Computed values

TiRhSi [Pnma] was studied in r2SCAN meta-GGA, where its density equals 6.91 g/cm³, its energy above competing phases equals -87 meV/atom, its cohesive energy equals 5.96 eV/atom and its states at Fermi level equals 0.84 per eV per atom.
The (120) surface of TaFe2B2 [Pmc21] was studied in r2SCAN meta-GGA, where its surface energy equals 2.7 J/m2.
Within HSE06 hybrid DFT, rhombohedral BiLuO3 [R3c] is found to have an energy of formation of -2.4 eV/atom.
Within r2SCAN meta-GGA, H_i in rhombohedral IrO12Sc6 [R-3] is found to have a binding energy of one added H atom of 0.61 eV, a volume that one added H atom takes up of 4.0 Å³ and a change of the cell's net moment with one H atom added of 1 μB.
A (10-1) slab of monoclinic C2Nb2Ti [C2/c] was studied in r2SCAN meta-GGA, where its adsorption energy of whole H2 in r2SCAN equals -0.22 eV.
Within r2SCAN meta-GGA, a (031) slab of orthorhombic BaO3 [Aea2] (remark: may be polar) is found to have a surface energy of 0.7 J/m2.
hexagonal CuSn3Zr5 [P6_3/mcm] was studied in r2SCAN meta-GGA, where its shear modulus equals 70 GPa and its Young's modulus equals 176 GPa.
orthorhombic AsCs2LiO4 [Cmc2_1] was studied in r2SCAN meta-GGA, where its density equals 4.55 g/cm³, its energy above competing phases equals -10 meV/atom and its cohesive energy equals 4.09 eV/atom.
A (151) slab of monoclinic C4Nb4Ti [C2/m] was studied in r2SCAN meta-GGA, where its surface energy equals 2.0 J/m2.
A (110) slab of cubic barium hexafluorosilicate (BaSiF6) [F-43m] was studied in r2SCAN meta-GGA, where its ionization energy equals 9.3 eV.
Within r2SCAN meta-GGA, AcIr2Al2 [P4/nmm] is found to have a share of the equilibrium shape on {001} of 7.2 %.
Within r2SCAN meta-GGA, B2 NiSi [Pm-3m] (remark: +3.26 eV on another face) is found to have an adsorption energy of C by r2SCAN of 3.55 eV.
Within r²SCAN+rVV10, a (001) slab of monoclinic In2Se5 [C2/m] (remark: perhaps lowered by a distortion) is found to have a surface energy of 0.2 J/m2.
Within r2SCAN meta-GGA, Dion–Jacobson layered perovskite Ba2CsO10Ta3 is found to have an elongation of the equilibrium shape of 1, a flatness of the equilibrium shape of 3.46, a share of the equilibrium shape on its main form of face of 64 %, a mean surface energy of the equilibrium shape of 0.52 J/m², a formation energy of a 5 nm particle of -3.085 eV per atom and a sphericity of the equilibrium shape of 0.70.
Within r2SCAN meta-GGA, HfMoN2 [P63/mmc] is found to have a density of 11.61 g/cm³, a cohesive energy of 6.38 eV/atom and a states at Fermi level of 0.269 per eV per atom.
Within r²SCAN+rVV10, tetragonal cadmium indium sulfide (CdIn2S4) [I-4] is found to have a bulk modulus of 35 GPa. In the lab, CdIn2S4 (Fd-3m) shows a bulk modulus of 78 GPa (powder, high-pressure X-ray diffraction).
monoclinic Bi2ClInS4 [C2/m] was studied in r²SCAN+rVV10, where its energy of formation equals -0.7 eV/atom.
Within r²SCAN+rVV10, tetragonal Ge2La2OSc2 [I4/mmm] is found to have a largest atomic moment of 0.18 μB, a magnetisation of 0.13 T and a size of the spin polarisation at Fermi level of 43 %.
monoclinic In2Se2Te [Cc] was studied in HSE06 hybrid DFT, where its calculated band gap equals 0.9 eV.
orthorhombic Cs2F7W [Pnma] was studied in r²SCAN+U, where its density equals 4.77 g/cm³ and its energy above competing phases equals -30 meV/atom.
rhombohedral sodium metaborate (NaBO2) [R-3c] was studied in r2SCAN meta-GGA, where its energy of formation equals -2.4 eV/atom. Measurements on it find a formation enthalpy of -976 kJ/mol, or -2.53 eV/atom (trigonal, 298 K).
Within r2SCAN meta-GGA, cubic copper (Cu) [Fm-3m] is found to have a spin polarisation of the current, negative for the minority spin of 0.00 %, a lowest plasma frequency of any direction of 9.25 eV, a highest plasma frequency of any direction of 9.25 eV, a resistivity times mean free path of 6.6 10⁻¹⁶ Ω m², a resistivity times mean free path, along the best axis of 6.6 10⁻¹⁶ Ω m² and a resistivity times mean free path, along the worst axis of 6.6 10⁻¹⁶ Ω m².
Neutral V_O in ilmenite-type MnO3Zn (O-rich) was studied in r2SCAN meta-GGA, where its defect formation energy equals 3.8 eV.
Within an estimate of Ce³⁺'s light (PBEsol ΔSCF and a learned potential's force constants, scaled to measurement), rhombohedral La2MgO6Sn [R-3] is found to have an estimated energy of Ce³⁺'s 5d-4f emission of 3.98 eV.
An isolated Nb solute atom in monoclinic N6TiZr5 [C2/m] was studied in r2SCAN meta-GGA, where its heat of solution of Nb equals -1.61 eV, its heat of solution of Nb at saturation equals 0.03 eV and its change of volume by one atom of Nb equals 1.9 Å³.
Within the study of a defect in HSE06 (with r²SCAN's lattice and size correction), interstitial H in In4GeS4 [Pa-3] is found to have a formation energy of interstitial H⁺ at the valence-band top, from H2 gas, by HSE06 of -0.36 eV.
cubic BiO6Sm3 [Ia-3] was studied in r²SCAN+rVV10, where its energy of formation equals -3.1 eV/atom.
Within the study of doping limits (r²SCAN+rVV10, against HSE06's band edges), orthorhombic Cd2SSe2Zn [Cmc2_1] is found to have a n-type doping limit below the conduction-band bottom of -0.545 eV and a p-type doping limit above the valence-band top of -0.27 eV.
monoclinic AsCsPd [P2_1/c] was studied in r2SCAN meta-GGA, where its shear modulus equals 12 GPa and its Young's modulus equals 31 GPa.
Within r²SCANh, tetragonal HfO5Sr3 [I4/mcm] is found to have an energy of formation of -3.1 eV/atom.
Within r2SCAN meta-GGA, tetragonal Ga3HfNi12 [P4/mmm] is found to have an energy of formation of -0.3 eV/atom.
Within r2SCAN meta-GGA, monoclinic Hf5N3Zr [C2/m] is found to have an energy of formation of -1.4 eV/atom.